According to rev-vdW-DF2, β-ZrNCl has a CBM effective mass of 0.86 m0.

According to GGA-PBEsol, ZrCrN2 (zirconium chromium nitride) [P-3m1, No. 164] (constrained to the ZrMoN2 lattice) has a near-Fermi-level density of states (DOS, window half-width ≈ 0.2 eV) of 0.572 states/eV per atom, a mean magnitude of the group velocity on the Fermi surface of 2.534 10⁵ m/s, a spin polarisation near the Fermi level of 4.79 % and a largest single-site spin moment (m_max) of 1.935 μB.

At the PET-OMat-S (machine-learned potential) level, Sc4GeAlC2 [P-6m2] (-1.5% uniaxial strain along [0001]) shows an E_strain of 2.235 meV per atom and a uniaxial stress (tension positive) of -2.765 GPa.

At the GGA-PBEsol level, Mn6GaAl [Cmmm] (+2.4% biaxial strain in the (001) plane) shows a d_max from Ga to its first coordination shell of 2.699 Å and an out-of-plane strain normal to (001) of -1.217 %.

At the GGA-PBEsol level, Y2O2Te [I4/mmm, No. 139] shows an atomic volume of 18.5 A^3/atom.

At the GGA-PBEsol level, TiNiSb (titanium nickel antimonide) [F-43m, No. 216] shows a near-Fermi-level density of states (DOS, window half-width ≈ 0.2 eV) of 1.062 states/eV per atom, a mean magnitude of the group velocity on the Fermi surface of 2.548 10⁵ m/s, a Voigt–Reuss–Hill shear modulus of 64.35 GPa, a Young's modulus E in the Hill approximation of 167.8 GPa, a c11 of 229.9 GPa and a c12 of 99.16 GPa.

At the GGA-PBE level, SnSiO4 [C2, No. 5] (+1% uniaxial deformation along [010]) shows an atomic volume of 18.5 A^3/atom.

At the PBE+D3(BJ) level, In3GaSe4 [P3m1] (+2% biaxial strain in the (0001) plane, other dimensions held) (remark: doubtful: the gap is so narrow that the bands may be crossed or inverted) shows a computed band gap of 0.09 eV.

At the PBE+D3(BJ) level, W2Mo2Se7Te [P3m1, No. 156] shows a CBM effective mass of 0.68 m0.

According to GGA-PBEsol, intermetallic Ru4Ir [Cm, No. 8] (+3% axial strain along [010] at fixed cross-section) has a mean nearest-neighbour (NN) spacing of 2.636 Å, a minimum first-shell distance around Ir of 2.633 Å and a d_max from Ir to its first coordination shell of 2.781 Å.

At the GGA-PBE level, intermetallic V2Ir3Cu3 [P-4m2, No. 115] (under an applied pressure of 15 GPa) shows a near-Fermi-level density of states (DOS, window half-width ≈ 0.2 eV) of 0.941 states/eV per atom.

At the r²SCAN level, Mn2Sb2Fe2O9 [P2_1/c, No. 14] shows a largest single-site spin moment (m_max) of 3.950 μB.

According to GGA-PBEsol, Ba2SnZrO6 [P4/mmm] has a formation enthalpy of -2.87 eV atom⁻¹.

At the GGA-PBEsol level, intermetallic Ag2Cu3NiSn2 [Amm2, No. 38] (-1% (001) biaxial strain) shows a lattice constant a of 4.326 Å, a b of 5.455 Å, a lattice constant c of 10.18 Å, a calculated density of 9.711 g cm⁻³, a mean nearest-neighbour (NN) spacing of 2.643 Å and a minimum first-shell distance around Ni of 2.635 Å.

According to GGA-PBE, KMgF3 fluoroperovskite has a total (electronic + ionic) dielectric constant of 7.2. As measured, it has a static permittivity of 5.39 (single crystal, infrared reflectivity at room temperature).

According to GGA-PBE, NiSi2 [Fm-3m] (-2% biaxial strain in the (111) plane) has a near-Fermi-level density of states (DOS, window half-width ≈ 0.2 eV) of 0.304 states/eV per atom, a mean magnitude of the group velocity on the Fermi surface of 6.383 10⁵ m/s and an average in-plane normal stress (+ tensile, − compressive) of -5.540 GPa.

At the rSCAN level, WSnSe4 [P3m1] shows a near-Fermi-level density of states (DOS, window half-width ≈ 0.2 eV) of 0.257 states/eV per atom.

According to LDA, LaAlGe (lanthanum aluminum germanide) [I4_1md, No. 109] has a formation enthalpy of -0.75 eV atom⁻¹.

According to MACE-MPA-0 (machine-learned potential), NbVSi4 [F222] (at 2.5 GPa) has an atomic volume of 13.5 A^3/atom.

At the WC level, InNa3Se2 (indium sodium selenide) [Pmmm, No. 47] (under an applied pressure of 2 GPa) shows a computed band gap of 0.00 eV.

According to MACE-MPA-0 (machine-learned potential), TaNbN2 (tantalum niobium nitride) [Amm2, No. 38] (+1% uniaxial deformation along [100]) has an E_strain of 1.435 meV per atom and a uniaxial stress (tension positive) of 4.292 GPa.

According to GGA-PBEsol, MgSiO3 [C2/m, No. 12] has a shortest interatomic distance involving Mg of 1.902 Å.

According to GGA-PBE, SiGe [P-3m1] has a bulk modulus B0 of 74 GPa.

At the GGA-PBEsol level, fluorite-type SiO2 shows a computed lowest direct band-gap energy E_dir of 1.918 eV. In the lab, SiO2 (P42/mnm) shows an optical gap of 8.75 eV (single crystal, 290 K, optical absorption threshold).

According to LAK, TiVO4 [I-4m2] (-3% biaxial strain in the (110) plane) has a near-Fermi-level density of states (DOS, window half-width ≈ 0.2 eV) of 0.519 states/eV per atom, a spin polarisation near the Fermi level of 100 % and a largest single-site spin moment (m_max) of 1.048 μB.

According to GGA-PBEsol, Mg2SSe [P3m1] has an atomic volume of 24.3 A^3/atom.

At the PBE+D3(BJ) level, W2Mo2S7Se [Pm, No. 6] (-2% uniaxial deformation along [010]) shows a lattice constant a of 5.506 Å, a b of 3.105 Å, a lattice constant c of 12.24 Å, a calculated density of 6.851 g cm⁻³, a mean nearest-neighbour (NN) spacing of 2.404 Å and a minimum first-shell distance around W of 2.391 Å.

At the WC level, AgO (silver oxide) [P2_1/c, No. 14] (+1.6% (001) biaxial strain) (remark: doubtful) shows an atomic volume of 13.1 A^3/atom. Experimentally, unstrained AgO (P21/c) has a volume of 13.33 Å³/atom (diffraction).

According to GGA-PBE, intermetallic MoLi7 [Fm-3m, No. 225] (remark: doubtful: the cell isn't fully relaxed) has an atomic volume of 17.8 A^3/atom.

At the MACE-MPA-0 (machine-learned potential) level, Rb2CoSe2 (rubidium cobalt selenide) [Ibam, No. 72] (remark: not the ground state) shows a formation enthalpy of -0.72 eV atom⁻¹.

At the GGA-PBEsol level, CsKCl2 (cesium potassium chloride) [R-3m, No. 166] (under an applied pressure of 6 GPa) shows a min. optical phonon freq. at Γ (imag. as negative) of 96.93 cm-1, an average high-frequency dielectric constant of 2.805, an orientationally averaged refractive index in the long-wavelength limit of 1.675 and an optical anisotropy Δn (ne − no) of 0.021.

At the r²SCAN+rVV10 level, Ta2Mo2SeTe7 [Pm, No. 6] (+0.75% (001) biaxial strain) shows an atomic volume of 25.8 A^3/atom.